With r²SCAN and r²SCAN+rVV10, we obtain for YCuTe2 [P3m1] a largest electro-optic tensor element rij of 3.47 pm/V, a largest EO figure of merit n³r of 123 pm/V and a largest electro-optic n³r normalised to the permittivity along the field of 7.13 pm/V.
Calculations on electron transport in LiMnO4·3H2O [P63mc] with r²SCAN + spin-orbit coupling (remark: The electrons are so heavy that they may hop rather than move in bands, which the calculation assumes) yield a Seebeck coefficient α for a doping density of 1e+18/cm³ at 900 K of -902 uV/K, a Seebeck coefficient α for a doping density of 1e+19/cm³ at 900 K of -704 uV/K, a Seebeck coefficient α for a doping density of 1e+20/cm³ at 900 K of -505 uV/K and a Seebeck coefficient α for a doping density of 1e+21/cm³ at 900 K of -305 uV/K.
Calculations on hcp Ag [P63/mmc] with r²SCAN yield an αV/3 at room temperature of 20.0 ppm/°C, a direction-averaged linear thermal expansivity at room temperature from a full quasi-harmonic calculation of 24.0 ppm/°C, a mean Gruneisen coefficient γ(300 K) of 2.60, an isochoric temperature derivative of pressure at room temperature of 6.1 MPa/K, a zero-point volume expansion of 0.47 % of volume and a volume V at room temperature of 17.65 Å^3/atom. Experimentally, it has a volume of 17.81 Å³/atom (diffraction). Experimentally, Ag (Fm-3m) has a Grüneisen parameter of 2.4 (300 K, nominal value). Experimentally, Ag (fcc, Fm-3m) has a linear thermal expansion coefficient of 19.1 10⁻⁶/K (273 to 373 K).
With r²SCAN, we obtain for Ag1 Cu2 S4 Ta1 [P-42m] a largest electro-optic tensor element rij of 0.44 pm/V, a largest EO figure of merit n³r of 5.69 pm/V and a largest electro-optic n³r normalised to the permittivity along the field of 1.08 pm/V.
With r²SCAN, we obtain for Ag1 S4 Sn1 Te1 [Imma] (remark: has imaginary modes; without LO-TO splitting) a highest phonon wavenumber at q = 0 (without LO–TO splitting) of 290 1/cm.
With PBEsol + spin-orbit coupling, we obtain for B4 Hf3 [Immm] a plasma energy ħω_p along a of 5.5 eV, a Drude plasma frequency along b of 3.8 eV and a c-axis plasma frequency of 3.2 eV.
With r²SCAN, we obtain for Ca1 Ir2 O9 Sr3 [P21/c] a √⟨u_a²⟩ of Sr at 298 K of 0.090 Å, a root-mean-square displacement of strontium atoms along b at 298 K of 0.092 Å, a u_rms of Sr along c at 298 K of 0.088 Å, a √⟨u_a²⟩ of Ca at 298 K of 0.067 Å, a root-mean-square displacement of calcium atoms along b at 298 K of 0.069 Å and a u_rms of Ca along c at 298 K of 0.068 Å.
Calculations on As2 S1 Se2 [C2/m] with r²SCAN+rVV10 yield an isochoric specific heat capacity (298 K) of 0.347 J g⁻¹ K⁻¹.